Cd2GeN4Si in I-42m, tetragonal, +3% biaxial strain in the (001) plane, other dimensions held / PBEsol (remark: doubtful: the gap is so narrow that the bands may be inverted) / average electron effective mass 0.09 m_e
Cu2In2Se5Zn in Cm, monoclinic / PBEsol / Voigt–Reuss–Hill shear modulus 23.59 GPa / Young's modulus (Voigt–Reuss–Hill average) 62.93 GPa / isotropic Poisson ratio (VRH) 0.334 / aggregate compressional wave velocity VP 4.067 km/s / speed of sound (shear waves, polycrystal) 2.032 km/s / Debye temperature (elastic) 236.1 K
MgBeZn2O4 in I-42m / rMS-RPBEl / average electron effective mass 0.30 m_e
hexagonal TeZn in P6_3mc, hexagonal, +2% uniaxial strain along [11-20], other dimensions held / rMGGAC / theoretical VBM–CBM gap 2.39 eV; vs measured: TeZn (P63mc): band gap = 2.3 eV (nanostructure, micro-photoluminescence of single nanowires at room temperature)
Al3As5Ga4Sb2 in R3m, rhombohedral / r2SCAN (remark: doubtful: the gap is so narrow that the bands may be inverted) / average electron effective mass 0.08 m_e
In2O7Ti2 in C2/m, monoclinic, +2% biaxial strain in the (001) plane / HSE06 / first-shell Ti bond distance (max.) 1.870 Å / strain along the (001) plane normal -2.136 %
NaO3Ta in Pm-3m, cubic, on the lattice of NaUO3 / HSE06 / theoretical VBM–CBM gap 3.01 eV; vs measured: unstrained NaO3Ta (orthorhombic, Pnma): band gap = 4.1 eV (direct)
CuAlSTe in P1 / B1WC / theoretical VBM–CBM gap 0.86 eV
wurtzite-derived BeN2Si, -1.6% uniaxial strain along [010] / PET-OMAD-S (machine-learned potential) / E(ε) − E(0) 2.800 meV/atom / uniaxial stress (tension positive) -6.817 GPa
Au2NiPd3 in P4/mmm, tetragonal, on the lattice of Pd3NiCu2 / r2SCAN / near-Fermi-level density of states (DOS, window half-width ≈ 0.2 eV) 0.579 states/eV per atom / spin polarization around the Fermi energy -54.41 % / maximum atom-resolved spin moment 0.946 μ_B
HgMgTe5Zn3 in Imm2, orthorhombic / WC / cell volume per atom 30.1 Å³ per atom
AlF5Na2 in Immm, orthorhombic, on the lattice of Ag2AlF5 / PBEsol / mean NN distance 1.942 Å / Na-site bond length averaged over the 6 nearest neighbours 2.393 Å
Ga5Al3Se5S3 in P3m1 / r2SCAN+D3(BJ) / cell volume per atom 23.4 Å³ per atom
AlN2OTa in P4mm, tetragonal, at 10 GPa / PBEsol / harmonic average of the effective mass of holes over crystal directions 0.928 m_e / Voigt–Reuss–Hill shear modulus 61.15 GPa / Young's modulus (Voigt–Reuss–Hill average) 161.8 GPa / elastic constant C11 315.9 GPa / elastic constant C12 104.0 GPa
Nb4P5 in I4/m, +1% biaxial strain in the (001) plane, other dimensions held / PBEsol / near-Fermi-level density of states (DOS, window half-width ≈ 0.2 eV) 0.534 states/eV per atom / E(ε) − E(0) 3.272 meV/atom / mean in-plane stress σ∥ (positive = tensile) 3.503 GPa
GaInS3 in Cmc2_1, orthorhombic, -0.5% uniaxial strain along [001] / TASK / theoretical smallest direct gap 3.168 eV; vs measured: unstrained GaInS3 (P61): band gap = 2.73 eV (imaging spectroscopic ellipsometry)